Computed values

Calculations on NbTa2ZrN4 (space group Cmmm) (at p = 1.5 GPa) with SevenNet-l3i5 (machine-learned potential) yield a volume per atom of 11 Å³/atom.

With PBE+D3(BJ), we obtain for β-NaS (+1% uniaxial deformation along [0001]) a volume per atom of 21 Å³/atom. Measurements on unstrained NaS (R-3m) find a volume of 26.23 Å³/atom (diffraction).